Computed values

We ran HISS on a film with its surfaces parallel to the (110) planes of Fe₃PtNi₂ (approximately 7 Å thick, indexed in the unit cell of the ordered structure) and found that its calculated band gap is 0.00 eV.
We ran PBEsol on the (100) surface of Ag2SnS2Se in Cmc21 (12.2 Å film) and found that its calculated band gap is 0.85 eV.
When ordered CdS₀.₄Se₀.₂Te₀.₄ (010) in Cm (t_film = 4.3 Å) is calculated with HSE06, the calculated band gap is 2.87 eV.
We ran HSE06 on CuIn₃P₂S₂ in P4̄m2 and found that its calculated band gap is 1.05 eV.
We ran HSE12 on the (10-10) surface of Li2IrSi3 in P63/mmc (12.9 Å film) and found that its calculated band gap is 0.00 eV. In experiments on bulk Li2IrSi3 (phase not stated), the band gap is 0 eV (a metal, no gap).
We ran HSE06 on hexagonal Ni₃Sn and found that its calculated band gap is 0.00 eV. Measurements on Ni3Sn (P63/mmc) find a band gap of 0 eV (a metal, no gap).
When Be4SbAsN6 in Cm is calculated with r2SCANh, the calculated band gap is 3.93 eV.
We ran WC on a film with its surfaces parallel to the (001) planes of YPt₄Ge (slab thickness of about 14 Å, indexed in the ordered cell, Y atoms nearest the surface replaced with Lu) and found that its calculated band gap is 0.00 eV.
When Sc₄Cu₂ZnAl (112̄0) in R3̄m (t_film = 9.3 Å) is calculated with HSE06, the calculated band gap is 0.00 eV.
We ran r2SCAN+SOC on Ag8Sb in I4/mmm and found that its calculated band gap is 0.00 eV.
When CoRuPt₂Ni₃ in Imm2 is calculated with HISS, the calculated band gap is 0.00 eV.
We ran HSE06 on LaRuAsO in P4/nmm and found that its calculated band gap is 0.00 eV.
We ran HSE06 on RhPd₄ (101̄1) in R3̄m (t_film = 4.7 Å) and found that its calculated band gap is 0.00 eV.
When BeTlCl₃ in C2/m is calculated with HSEsol, the calculated band gap is 5.11 eV.
We ran PBEsol+DMFT on NbSi₂C₃ in Imm2 and found that its calculated band gap is 0.00 eV.
We ran HSE06 on a (100) film of CoGe2 (about 7 Å thick) and found that its calculated band gap is 0.00 eV.
We ran PBEsol on KAgF₅ (100) in C2/m (t_film = 12.7 Å) and found that its calculated band gap is 0.00 eV.
We ran LDA on Zr2NbSi2 in P4/mbm and found that its calculated band gap is 0.00 eV.
When CaPd₂Zn₂ (100) in I4/mmm (t_film = 8.2 Å) is calculated with HSE06, the calculated band gap is 0.00 eV.
When K₂HfH₆ in P6̄2m is calculated with LDA, the calculated band gap is 3.66 eV.
We ran HSEsol on a freestanding sheet of Te₂Se in R3m (1 monolayer) and found that its calculated band gap is 1.11 eV.
When β-strontium hafnium sulfide (100) (t_film = 14.1 Å) is calculated with PBEsol, the calculated band gap is 1.65 eV.
We ran HSE06 on the (100) surface of InSn3 in I4/mmm (9.3 Å film) and found that its calculated band gap is 0.00 eV.
When V₃Au₂ in I4/mmm is calculated with HSE06, the calculated band gap is 0.00 eV.